- Zn3Be2S4Se (space group I-4m2): PBEsol volume 17.7 Å³/atom
- Cr1 Hf2 Rh1 (space group P4/mmm): PET-OMat-S (machine-learned potential) volume 17.0 Å³/atom
- Bi1 Ni1 Pd6 (space group P4/mmm), -2% uniaxial strain along [001]: PBEsol volume 15.2 Å³/atom
- Au1 Ni2 Pd9 (space group P4/mmm), at 9 GPa: EAM (force field) volume 13.8 Å³/atom
- NpH2 (space group Fm-3m), +0.8% biaxial strain in the (001) plane: r2SCAN (remark: not the ground state) volume 12.0 Å³/atom
- Co1 Nb1 (space group Pnma): PBEsol volume 13.6 Å³/atom
- Al2 Te3 (space group I4$_{1}$md): r2SCAN volume 35.8 Å³/atom
- Bi1 Mo1 N3 (space group Ama2), -2% uniaxial strain along [100]: PBEsol volume 15.3 Å³/atom
- beta-MgMoO$_{4}$: HSE06 volume 13.4 Å³/atom; vs measured: volume = 13.23 Å³/atom (293 K, diffraction)
- Al1 Fe3 (space group I4/mmm), -2% biaxial strain in the (001) plane: PBEsol volume 11.3 Å³/atom
- Fe1 O4 Sb1 (space group I4$_{1}$md), -2.4% biaxial strain in the (001) plane: PET-OMat-S (machine-learned potential) volume 11.1 Å³/atom
- N2 W1 Zn1 (space group P6$_{3}$/mmc): r2SCAN+SOC volume 9.8 Å³/atom